Calculated properties

Within MS2, Lu₂NO (R3̄m) is found to have a calculated band gap of 0.0 eV.
Ag₅Pt (P6̄2m) was studied in DFT-PBEsol, where its density of states within about 0.2 eV of the Fermi level equals 0.296 states/eV per atom, its shear modulus (Hill average) equals 40.69 GPa, its Young's modulus (Hill average) equals 111.3 GPa, its elastic constant C11 equals 198.2 GPa, its elastic constant C12 equals 123.8 GPa and its elastic constant C13 equals 96.79 GPa.
Within MACE-MPA-0 (machine-learned potential), manganese aluminum (MnAl) (Pm3̄m) ((110)-plane biaxial strain: -1.6%) is found to have a lowest optical phonon at the zone centre (negative if imaginary) of 266.2 cm⁻¹.
Nb3Cu2 (I4/mmm) (at 4 GPa) was studied in HISS, where its calculated band gap equals 0.0 eV.
Sn₂NiSrGe (I4mm) was studied in DFT (r2SCAN), where its resistivity from phonons at 300 K (in the basal plane) equals 22.90 μΩ cm, its resistivity from phonons at 300 K (along c) equals 25.97 μΩ cm, its electron-phonon coupling constant λ equals 0.316 and its electrons' mean free path at 300 K equals 9.716 nm.
Within RS-DDH, HfRb₂Cl₄Br₂ (I4/mmm) is found to have a calculated smallest direct gap of 6.328 eV.
Within DFT-PBEsol, AuGa5Te8 (P-42m) (remark: doubtful: the gap is so narrow that the bands may be inverted) is found to have a hole mass (harmonic mean over directions) of 0.501 m_e.
Ge₂SSe₂Te (P3m1) was studied in rVV10, where its formation energy equals -0.1 eV/atom.
LiGaCl4 (I-4) was studied in DFT-PBEsol (remark: doubtful: two programs disagree under PBEsol), where its volume equals 27 Å³/atom.
VCa₃N₃ (Cmcm) was studied in optB88-vdW, where its calculated smallest direct gap equals 1.087 eV.
Within hybrid DFT (HSE06), ordered Mg₀.₇₅Hg₀.₂₅Te (P4̄3m) is found to have a volume of 34 Å³/atom.
La3Zn2Ga (P4/mmm) (+1.5% biaxial strain in the (100) plane, other dimensions held) was studied in BLYP, where its density of states within about 0.2 eV of the Fermi level equals 1.196 states/eV per atom, its energy relative to the unstrained cell equals 3.644 meV/atom and its mean in-plane stress, positive in tension equals 1.215 GPa.
AcSBr (P4/nmm) ([001] axis strained by +2.4%, remaining dimensions unchanged) was studied in DFT (r2SCAN), where its mean distance to the nearest neighbour equals 3.122 Å, its shortest distance from S to its first shell of neighbours equals 2.983 Å and its longest distance from S to its first shell of neighbours equals 2.983 Å.
BaGe₂Sn₃ (P6/mmm) was studied in SevenNet-0 (machine-learned potential), where its formation energy equals -0.3 eV/atom.
ordered Mg₀.₅Zn₀.₅Se (R3m) was studied in DFT-PBEsol, where its lowest optical phonon at the zone centre (negative if imaginary) equals 50.71 cm⁻¹, its mean electronic relative permittivity equals 6.038, its mean lattice thermal conductivity at 300 K equals 11.40 W/(m K), its lattice thermal conductivity across the c axis at 300 K equals 11.84 W/(m K), its lattice thermal conductivity along the c axis at 300 K equals 10.53 W/(m K) and its mean lattice thermal conductivity at 300 K with a single isotope of each element equals 11.96 W/(m K).
Within hybrid DFT (HSE06), Si₃Ge₂Sn (P3m1) (remark: doubtful: it includes the strain energy of another functional's geometry) is found to have a formation energy of 0.1 eV/atom.
AlGa3C2O2 (Fmm2) was studied in hybrid DFT (HSE06), where its volume equals 12 Å³/atom.
Fe₂Pb₂OS₂F₂ (I4/mmm) ((001)-plane biaxial strain: -1%) was studied in BEEF-vdW, where its volume equals 17 Å³/atom.
InAlPBi (P222₁) (keeping the InAlPSb lattice) was studied in hybrid DFT (HSE06), where its calculated smallest direct gap equals 0.345 eV.
Co3ZnAl2 (P4/mmm) was studied in DFT (r2SCAN) (remark: without LO-TO splitting), where its highest zone-center phonon frequency equals 412 cm-1.
Within r2SCAN+D3(BJ)-ATM, Ca2MgSi3 (R-3m) is found to have a density of states within about 0.2 eV of the Fermi level of 0.274 states/eV per atom.
Within HISS, Cu₂NiTa (P4/mmm) is found to have a calculated band gap of 0.0 eV.
CuLi₃Ni₈ (P3̄m1) was studied in r2SCAN+rVV10, where its density of states within about 0.4 eV of the Fermi level equals 0.869 states/eV per atom, its spin polarisation near the Fermi level equals -65.14 %, its largest spin moment on one atom equals 0.658 μB and its energy of mixing from Ni2Cu and Ni2Li in the P-3m1 structure equals -19.57 meV/atom.
Within DFT (LDA), tin(II) telluride (SnTe) (Pnma) ((100)-plane biaxial strain: -2%) is found to have a density of states within about 0.2 eV of the Fermi level of 0.055 states/eV per atom.
Within rVV10, Hf₃SSe₅ (P3m1) (at a pressure of 2 GPa) is found to have a lowest optical phonon at the zone centre (negative if imaginary) of 23.55 cm⁻¹.
Within DFT-PBEsol, PdPt₇ (Fm3̄m) is found to have a longitudinal speed of sound in a polycrystal of 4.276 km/s, a transverse speed of sound in a polycrystal of 1.862 km/s and an elastic Debye temperature of 254.1 K.
Within r2SCAN+D3(BJ)-ATM, Li₃Fr₂Br₅ (C2/m) is found to have a mean electron effective mass of 0.35 m_e.
MgNi₂FeN (P4/mmm) was studied in SevenNet-l3i5 (machine-learned potential), where its shear modulus (Hill average) equals 52.38 GPa, its Young's modulus (Hill average) equals 140.2 GPa, its elastic constant C11 equals 201.9 GPa, its elastic constant C12 equals 80.34 GPa, its elastic constant C13 equals 104.5 GPa and its elastic constant C33 equals 391.3 GPa.
ScHBrI (P63mc) was studied in rVV10, where its bulk modulus equals 33 GPa.
NbHf₃CN₃ (Pmm2) was studied in optB88-vdW, where its calculated band gap equals 0.0 eV.
Experimentally, unstrained Ni4Mo (I4/m) has a volume of 11.66 Å³/atom (diffraction). Within HISS, beta-Ni₄Mo ((001)-plane biaxial strain: -3%) is found to have a volume of 11 Å³/atom.
MgSn2ZnTe4 (C2/m) was studied in DFT (r2SCAN), where its lowest optical phonon at the zone centre (negative if imaginary) equals -47.71 cm⁻¹.